DFT results

cubic CsPbBr3 (space group Pm-3m, #221) (uniaxial strain ε = -1% along [110]) was studied in CHGNet 0.3.0 (machine-learned potential), where its average volume per atom equals 44 Å^3/atom. In experiments on unstrained CsPbBr3 (Pm-3m), the volume is 40.45 Å³/atom (diffraction).
Within DFT-LDA, MnFeNi2 (space group I-4m2, #119) (under biaxial strain of +2.4% in the (001) plane) (remark: not the ground state) is found to have an average volume per atom of 11 Å^3/atom.
Within DFT (PBE), Zn2SSe (space group P3m1, #156) (under biaxial strain of -4.5% in the (0001) plane) is found to have an average volume per atom of 20 Å^3/atom.
Within DFT (PBE), fcc Au is found to have an average volume per atom of 18 Å^3/atom. As measured, Au (Fm-3m) has a volume of 16.88 Å³/atom (293 K, diffraction).
MgCu2-type SrAl2 (space group Fd-3m, #227) was studied in r2SCAN meta-GGA, where its average volume per atom equals 24 Å^3/atom.
Ta2WMoSe8 (space group Imm2, #44) was studied in r2SCAN+rVV10, where its average volume per atom equals 22 Å^3/atom.
Within PET-MAD-S 1.6 (machine-learned potential), GeBi2S2Te2 (space group Imm2) is found to have an average volume per atom of 30 Å^3/atom.
Ga4PN3 (space group P-43m) was studied in RPBE, where its average volume per atom equals 14 Å^3/atom.
Within PBE+D3(BJ), AgBiS2 (space group R-3m) is found to have an average volume per atom of 22 Å^3/atom. In the lab, AgBiS2 (P-3m1) shows a volume of 22.79 Å³/atom (diffraction).
zinc-blende GaSb (space group F-43m) was studied in PBE+D3, where its average volume per atom equals 29 Å^3/atom.
Within PBE+U, In2Ni2Ga2O9 (space group Pbam, #55) is found to have an average volume per atom of 14 Å^3/atom.
L12 Fe3Pd (space group Pm-3m) was studied in revPBE, where its average volume per atom equals 13 Å^3/atom. Experimentally, it has a volume of 13.91 Å³/atom (diffraction).